Simulation summary

| compound | symmetry | case | theory | remark | result | measured |
|---|---|---|---|---|---|---|
| AlGa$_2$BiP$_4$ | Pm, No. 6 | - | DFT-PBE | - | energy of formation -0.2 eV/atom | - |
| Pt$_5$PdGe$_3$ | Amm2, No. 38 | +5.4% shear strain between [100] and [001] | DFT-PBEsol | - | density of states within about 0.2 eV of the Fermi level 0.214 states/eV per atom; energy relative to the unstrained cell 10.54 meV/atom; shear stress 4.073 GPa | - |
| W$_2$NbTaO$_8$ | Cmmm, No. 65 | - | DFT (LDA) | - | volume 11 Å³/atom | - |
| MgZnO2 | R-3m | - | rigid-ion Morse (force field) | - | shear modulus (Hill average) 106.7 GPa; Young's modulus (Hill average) 267.1 GPa; energy relative to the Pmn21 structure -94.80 meV/atom | - |
| Ga$_4$Ta$_3$Zr$_3$ | Amm2, No. 38 | +1.6% biaxial strain in the (001) plane | DFT-PBE | - | lattice constant a 3.598 Å; lattice constant b 10.27 Å; lattice constant c 10.08 Å; density 9.766 g/cm³; mean distance to the nearest neighbour 2.657 Å; shortest distance from Ga to its first shell of neighbours 2.473 Å | - |
| SnSi3O8 | C2 | - | rigid-ion Morse (force field) | - | lowest optical phonon at the zone centre (negative if imaginary) 87.42 cm⁻¹ | - |
| Sc$_2$LuLaO$_6$ | P$\bar{3}$m1, No. 164 | - | MACE-MPA-0 (machine-learned potential) | without LO-TO splitting | top optical phonon 660 cm-1 | - |
| GaAl$_2$In$_3$Sb$_3$As$_3$ | Cm, No. 8 | - | PET-MAD-S 1.6 (machine-learned potential) | - | lowest optical phonon at the zone centre (negative if imaginary) 47.06 cm⁻¹ | - |
| α-PbO$_2$ | - | +2% biaxial strain in the (100) plane, other dimensions held | PET-OMAD-S+D3(BJ) (machine-learned potential) | - | energy relative to the unstrained cell 6.508 meV/atom; mean in-plane stress, positive in tension 3.831 GPa | - |
| ZrN | P63/mmc | -1% uniaxial strain along [0001] | SevenNet-0 (machine-learned potential) | without LO-TO splitting | top optical phonon 385 cm-1 | - |
| Al$_4$YN$_5$ | R$\bar{3}$m, No. 166 | - | SevenNet-0 (machine-learned potential) | - | energy of formation -1.2 eV/atom | - |
| WVC$_2$ | Pmm2, No. 25 | - | DFT-r2SCAN | - | density of states within about 0.2 eV of the Fermi level 0.728 states/eV per atom; mean Fermi velocity 2.995 10⁵ m/s | - |
| TaWSe$_2$Te$_2$ | P$\bar{6}$m2, No. 187 | - | rev-vdW-DF2 | - | energy of formation -0.4 eV/atom | - |
| B$_2$NP | R3m, No. 160 | +2% biaxial strain in the (0001) plane | B3LYP | - | calculated smallest direct gap 2.839 eV | - |
| WC-type HfS | P$\bar{6}$m2, No. 187 | - | PET-OMat-S (machine-learned potential) | - | volume 17 Å³/atom | - |
| GaBAsSb | Pmm2, No. 25 | - | AM05 | doubtful | density of states within about 0.2 eV of the Fermi level 0.043 states/eV per atom | - |
| AlY$_3$O$_6$ | R3, No. 146 | -3.6% uniaxial strain along [11-20], other dimensions held | PET-MAD-S 1.6 (machine-learned potential) | - | energy relative to the unstrained cell 15.70 meV/atom; uniaxial stress, positive in tension -11.13 GPa | - |
| hcp Co | P6$_3$/mmc, No. 194 | -1.5% biaxial strain in the (0001) plane | DFT-r2SCAN | - | density of states within about 0.2 eV of the Fermi level 0.776 states/eV per atom; mean Fermi velocity 3.668 10⁵ m/s; spin polarisation near the Fermi level -70.54 %; largest spin moment on one atom 1.930 μB | unstrained Co (P63/mmc): ordered moment = 1.72 μB (for Co, 0 K, neutron diffraction) |
| Ga$_4$NSb$_3$ | Amm2, No. 38 | - | DFT (LDA) | doubtful: the result may have an error that comes from the set-up or the analysis | mean distance from the Ga site to its first shell of neighbours 2.315 Å | - |
| GaScO$_3$ | R32, No. 155 | on the lattice of InGaO3 | GW (G₀W₀@PBE) | - | calculated band gap 4.7 eV | - |
| wurtzite CdO | P6$_3$mc, No. 186 | - | DFT-r2SCAN | - | lowest optical phonon at the zone centre (negative if imaginary) 57.67 cm⁻¹ | - |
| TaMoCo6 | P4/mmm | - | EAM (force field) | - | bulk modulus 186 GPa | - |
| SnGeSi$_2$O$_8$ | Cmm2, No. 35 | -3% uniaxial strain along [100], other dimensions held | DFT-PBE | - | mean distance to the nearest neighbour 1.813 Å; shortest distance from Si to its first shell of neighbours 1.759 Å; longest distance from Si to its first shell of neighbours 1.911 Å | - |
| Li$_2$N$_2$S$_3$O$_3$ | C2, No. 5 | +1% uniaxial strain along [100] | DFT-PBE | - | calculated band gap 0.4 eV | - |
| vacancy-ordered double perovskite SnCs$_2$Cl$_6$ | - | - | DFT (LDA) | without LO-TO splitting | top optical phonon 300 cm-1 | highest zone-centre phonon = 308 cm⁻¹ (vacancy-ordered double perovskite, powder, Raman spectroscopy) |
| Pt$_5$Pd$_4$Fe$_2$Mn | Pmm2, No. 25 | on the lattice of MnFe2Pd4Ni5 | DFT-PBEsol | - | mean distance to the nearest neighbour 2.568 Å; mean distance from the Pt site to its 12 nearest neighbours 2.596 Å | - |
| BiLiSe$_2$ | R3m, No. 160 | - | MACE-MPA-0 (machine-learned potential) | doubtful: it relaxed to a cell whose proportions differ from the given one's by over 8% | volume 32 Å³/atom | - |
| NiCoGeSi | P2$_1$, No. 4 | -3% biaxial strain in the (010) plane | DFT-PBEsol | - | lattice constant a 4.377 Å; lattice constant b 4.699 Å; lattice constant c 4.388 Å; density 8.034 g/cm³; mean distance to the nearest neighbour 2.313 Å; shortest distance from Si to its first shell of neighbours 2.292 Å | - |
| AlCoRuTa | P4mm, No. 99 | +0.75% biaxial strain in the (001) plane | DFT-PBEsol | without LO-TO splitting | top optical phonon 375 cm-1 | - |
| ZrTmSb | I4/mmm, No. 139 | - | DFT-PBEsol | - | volume 25 Å³/atom | - |
| NbTaC | P$\bar{3}$m1, No. 164 | +0.75% biaxial strain in the (11-20) plane | optB86b-vdW | - | energy relative to the unstrained cell 2.405 meV/atom; mean in-plane stress, positive in tension 3.677 GPa | - |
| PbCo2CO | Fmmm | - | PET-OMat-S (machine-learned potential) | doubtful: it relaxed to a cell whose proportions differ from the given one's by over 8% | lowest optical phonon at the zone centre (negative if imaginary) -79.23 cm⁻¹ | - |